{"compound": "NbCsN2", "space_group": "No. 122", "method": "r2SCAN", "V/N [Å3/atom]": 21.2}
{"compound": "AsSe2", "space_group": "No. 12", "method": "r²SCAN+rVV10", "ΔEf [eV/atom]": -0.08}
{"compound": "GaAl2N3", "space_group": "Cc", "method": "r2SCAN", "bulk modulus B [GPa]": 206}
{"compound": "Ta3GdO9", "space_group": "No. 11", "method": "an estimate of Ce³⁺'s light (PBEsol ΔSCF and a learned potential's force constants)", "estimated Ce³⁺ Stokes shift [eV]": 0.44, "estimated FWHM of each of the two Ce³⁺ emission bands at 300 K [meV]": 299}
{"compound": "SiC", "space_group": "No. 36", "method": "r2SCAN", "DOS effective mass of electrons mde [m_e]": 0.66, "hole density-of-states effective mass [m_e]": 1.00, "closest approach in energy of the next band to the lowest conduction band in the vicinity of the CBM [eV]": 0.15, "m*e along the lightest axis [m_e]": 0.30, "m*e along the heaviest axis [m_e]": 0.52, "magnitude of the exchange splitting of the conduction band edge [eV]": 0.00, "experiment": "SiC (α, wurtzite, P63mc): electron mass = 0.6 m_e"}
{"compound": "Ga2Cu9IrNi4(041)", "space_group": "No. 65", "method": "r2SCAN", "remark": "on (041), C next to Ir, H to Cu and Ir", "r2SCAN final-state (FS) energy of CH4 split into neighbouring adsorbates [eV]": -0.22}
{"compound": "Al16Ga15Si2As31(11-23)", "space_group": "No. 160", "method": "r2SCAN", "surface energy σ [J/m²]": 0.95}
{"compound": "Ni4ScGe", "space_group": "No. 66", "method": "r2SCAN", "crystal density [g/cm3]": 7.53, "decomposition energy (negative if stable) [meV atom⁻¹]": 24, "cohesive energy per atom [eV/atom]": 4.85, "N(EF) [per eV per atom]": 0.75}